Computed values

With r²SCAN+D3(BJ), we obtain for orthorhombic SNF3 (space group Pnma, orthorhombic) an enthalpy of formation of -0.95 eV per atom.

With r²SCAN, we obtain for In8As3Sb5 (space group C222) (-2.4% uniaxial strain along [100], other dimensions held) a mean nearest-neighbor separation of 2.917 angstrom, a minimum distance from As to its nearest neighbors of 2.802 angstrom and a maximum distance from As to its first-shell neighbors of 3.139 angstrom.

With GGA-PBEsol, we obtain for Mn5PtPdNi3 (space group Amm2) a theoretical E_gap of 0.00 eV.

Calculations on trigonal NaCaSbCl6 (space group P312, trigonal) with TASK yield a me* of 2.25 m_0.

Calculations on MnP-type PdSi (space group Pnma) (at 1.5 GPa) with r²SCAN yield an a of 5.559 angstrom, a lattice parameter b of 3.451 angstrom, a unit cell dimension c of 6.115 angstrom, a density of 7.617 g/cm^3, a mean nearest-neighbor separation of 2.433 angstrom and a minimum distance from Pd to its nearest neighbors of 2.433 angstrom. When PdSi (Pnma) at ambient pressure is measured, the density is 7.69 g/cm³. When PdSi (Pnma) is measured, a = 5.599, b = 3.381, c = 6.133 Å (diffraction, on the paper's own axes).

With WC, we obtain for TaTi2 (space group Fd-3m) a theoretical E_gap of 0.00 eV.

With r²SCAN, we obtain for pyrite-type PbO2 (space group Pa-3) (-1% biaxial strain in the (001) plane) a cell volume per atom of 12.8 Å³/atom. When unstrained PbO2 (P42/mnm) is measured, the volume is 13.88 Å³/atom (diffraction).

Calculations on rhombohedral Pt3S4 (space group R-3m, rhombohedral) (under 1 GPa) with PET-OMat-S (machine-learned potential) yield a cell volume per atom of 18.4 Å³/atom.

Calculations on HfCo2Al5 (space group I4/mmm) with GGA-PBEsol yield a cell volume per atom of 14.1 Å³/atom.

Calculations on rhombohedral COTe (space group R3m, rhombohedral) (uniaxially strained by -1% along [11-20]) with optB88-vdW yield a theoretical E_gap of 2.53 eV.

With rev-vdW-DF2, we obtain for rhombohedral Zn4Se3 (space group R-3m, rhombohedral) a cell volume per atom of 19.6 Å³/atom.

With r²SCAN+rVV10, we obtain for rhombohedral InAl3BSb5 (space group R3m, rhombohedral) (remark: doubtful: it includes the strain energy of another functional's geometry) an enthalpy of formation of 0.03 eV per atom.

Calculations on orthorhombic Y5ScFe2O2 (space group Amm2, orthorhombic) with HISS yield a total magnetic moment per atom of 0.35 μB/atom.

Calculations on tetragonal LaAgSbF (space group P4/nmm, tetragonal) with PET-MAD-S 1.6 (machine-learned potential) yield an elastic modulus C44 of 37.38 GPa, a Poisson's ratio (Voigt–Reuss–Hill average) of 0.331, a speed of sound (longitudinal, polycrystalline) of 3.864 km/s, a speed of sound (shear waves, polycrystal) of 1.944 km/s and an elastic-constant Debye temperature TD of 233.5 K.

Calculations on Rb2MoF6 (space group P-3m1) (on the lattice of Cs2MoF6) with LDA yield a total magnetic moment per atom of 0.22 μB/atom.

With PET-OMat-S (machine-learned potential), we obtain for Ti3VO8 (space group Pm) a lowest zone-centre optic mode frequency (negative when imaginary) of 25.73 cm^-1.